[HSE06@PBE] potassium lanthanum tin oxide (KLaSn2O6) (P4/mmm): calculated Eg = 3.17 eV
[SevenNet-l3i5 (machine-learned potential)] Ge13Si (R3m), -3% (10-10) biaxial strain: energy difference ΔE with respect to the unstrained lattice = 15.30 meV per atom, average of the two in-plane principal stresses (tension taken as positive) = -3.581 GPa
[EAM (force field)] PtCo5Pd2 (P3m1): lowest ω_opt(Γ) (< 0 if imaginary) = 40.26 1/cm
[SevenNet-0 (machine-learned potential)] CuInS2 (copper indium sulfide) (P6_3/mmc): volume = 23.4 Å^3/atom; vs measured: CuInS2 (I-42d): volume = 21.04 Å³/atom (diffraction)
[PBE] molybdenum aluminum silicide (Mo6AlSi) (Pm-3): DOS within ~0.2 eV of EF = 0.512 states/eV per atom
[PBEsol] SnSi3C2Ge2 (Pmm2), -2.4% (100) biaxial strain: cell length a = 3.862 Å, unit cell dimension b = 6.298 Å, c = 5.218 Å, D_calc = 4.870 g/cm^3, ⟨dNN⟩ = 2.062 Å, minimum first-shell distance around C = 1.875 Å
[HSE06] MnPS3 (C2/m) (remark: not the ground state): magnetic moment = 1.00 μ_B/atom
[MACE-MPA-0 (machine-learned potential)] titanium vanadium tin sulfide (TiVSn2S8) (C2/m): E_f = -0.67 eV per atom
[r2SCAN] Ba3BPO7 (P6_3mc), -0.75% axial strain in the [0001] direction: volume = 16.1 Å^3/atom
[PET-OMat-S (machine-learned potential)] Re2HgGa (P4/mmm): incompressibility = 42 GPa
[PBEsol] Mn2Ta Laves phase, -2% (10-10) biaxial strain (remark: doubtful): magnetic moment = 0.00 μ_B/atom
[SevenNet-l3i5+D3(BJ) (machine-learned potential)] α-copper indium diselenide, at a pressure of 2 GPa: volume = 23.7 Å^3/atom; vs measured: CuInSe2 (I-42d) at ambient pressure: volume = 24.29 Å³/atom (diffraction)
[PET-MAD-S 1.6 (machine-learned potential)] cesium tin sulfide (Cs4SnS4) (P-43m), +0.75% axial strain in the [110] direction: volume = 38.5 Å^3/atom
[revPBE] barium lead tin oxide (Ba2PbSn3O9) (P4/mmm), +1.2% [100]/[001] shear strain: calculated minimum vertical band gap = 1.041 eV
[PBEsol] cubic barium metaplumbate (Pm-3m): energy difference ΔE with respect to the Imma phase = 25.05 meV per atom
[PBE] NbTaN2 (P-3m1), on the lattice of HfTaN2 (remark: doubtful: the average over energy may be far from the value at the Fermi level itself, and can even change the other way): DOS within ~0.2 eV of EF = 0.363 states/eV per atom
[PBE] barium cadmium phosphide (BaCd2P2) (P-3m1) (remark: doubtful): εs = 24.2
[GFN1-xTB (tight binding)] Ni6GeSi5 (Pmm2) (remark: doubtful: it relaxed to a cell whose proportions differ from the given one's by over 8%): volume = 13.3 Å^3/atom
[revPBE+D3(BJ)] Ga4NP3 (P-4m2), +2.25% [100]/[001] shear strain: hole effective mass (harmonic mean over directions) = 0.198 m_0, energy difference ΔE with respect to the unstrained lattice = 1.952 meV per atom, shear stress component = 1.550 GPa
[WC] ZrS2 (zirconium disulfide), free-standing 2D crystal: CBM depth below vacuum = 5.34 eV
[LAK] CaZrPd4P4 (C2/m): DOS within ~0.2 eV of EF = 0.300 states/eV per atom
[PBE] LuTaO4 (Cmmm): lowest ω_opt(Γ) (< 0 if imaginary) = -93.44 1/cm, mean electronic dielectric constant ε∞ = 4.791, long-wavelength refractive index n∞ averaged over polarisation directions = 2.189; vs measured: LuTaO4 (M'-type fergusonite, P2/a, P2/c): electronic permittivity = 4.18 (ceramic, 300 K, infrared reflectivity fit)
[PBEsol] zirconium hafnium oxide (ZrHf2O6) (C222): incompressibility = 72 GPa
[SCAN] HfGeTi2O8 (Pmm2), -2% (001) biaxial strain: hole effective mass (harmonic mean over directions) = 2.273 m_0